Simulation summary

Sn2La4Sb (No. 122) by r2SCAN => density 6.44 g/cm³, energy relative to competing phases 2 meV/atom, crystal binding energy relative to isolated atoms 4.61 eV atom⁻¹, DOS at E_F 0.85 per eV per atom
ThBaN2 (No. 194) by r2SCAN+rVV10 => heat of formation -1.49 eV atom⁻¹
Fe4Co (I4/mmm) by OFR2 => largest atomic magnetic moment 2.70 μ_B, spontaneous magnetization 2.43 T, spin polarization ratio at the Fermi energy (absolute value) 46 %, energy of the lowest non-ferromagnetic order relative to the ferromagnetic state 97 meV per magnetic atom
Fe47LiGe16 (No. 139) by r2SCAN => magnetic moment 1.92 μ_B/atom
Cu24Sb8Te32Cl (No. 8), spin-paired calculation by r2SCAN+rVV10 => V/N 27.4 Å³ per atom
Cd3O2S (No. 9) by r2SCAN => ionisation energy of a hydrogen-like donor 9.6 meV, a_B* of a hydrogen-like donor 64.4 Å, static permittivity ε_s in the screened Coulomb potential of a point charge 11.7
AgHf (No. 63) by r2SCAN => density 12.07 g/cm³, crystal binding energy relative to isolated atoms 4.52 eV atom⁻¹, DOS at E_F 0.892 per eV per atom
Tl3BO3 (P63/m) by r2SCAN+rVV10 => heat of formation -1.46 eV atom⁻¹
Sr7Cu8ZnO16 (Cm) by HSE06 => V/N 13.1 Å³ per atom
SnSiO3 (R-3) by r2SCAN+rVV10 => calculated energy gap 1.77 eV
MoSiB (No. 63) by r2SCAN => V/N 10.9 Å³ per atom
Cu2CdGeTe2Se2 (C2) by HSE06 => calculated minimum vertical gap between the valence and conduction bands 0.77 eV, calculated fundamental gap including spin–orbit effects 0.64 eV
Nb32SnMg15O96 (No. 5) by r2SCAN => heat of formation -2.96 eV atom⁻¹
hcp Dy by r2SCAN => V/N 32.3 Å³ per atom; vs measured: volume = 31.53 Å³/atom (49 K, diffraction)
PbCd2Cl6 (P-31m) by r2SCAN => V/N 27.5 Å³ per atom
brookite TiO2 (Pbca), neutral Ti vacancy, Ti-rich by r2SCAN+rVV10 => defect formation energy 13.66 eV
(0001)-oriented BeNa6O4 surface (No. 186) by r2SCAN+rVV10 (remark: may be polar) => surface formation energy 0.80 J/m^2
AgGe3S8F48 (C2/m) by r2SCAN+rVV10 => modulus of rigidity (G) 6 GPa, Young's modulus 16 GPa
(131)-oriented Nb5TaC6 surface (No. 12) by the study of adsorption in BEEF-vdW (on RPBE's structures) => BEEF-vdW ensemble uncertainty in the H adsorption energy 0.16 eV, BEEF-vdW ensemble uncertainty in the N adsorption energy 0.15 eV, Bayesian error estimate (BEEF-vdW) for the difference in hydrogen and nitrogen adsorption energies 0.19 eV
CdZr2Ti2N3 (P63/mmc), no spin by r2SCAN => calculated energy gap 0.00 eV
Ti5ZrC3 (No. 12), isolated Sn impurity by r2SCAN => solution energy of Sn 2.46 eV, E_sol(Sn) at the solubility limit 4.17 eV, volume change per Sn solute atom 4.0 Å3
Rh3La4Si (No. 25), neutral point defect V_{La}, La-rich regime by r2SCAN => defect formation energy 1.50 eV
(011)-oriented MoV2Ti surface (No. 71) by r2SCAN => surface formation energy 2.47 J/m^2
AlNiSc (No. 189) by r2SCAN => K_0 117 GPa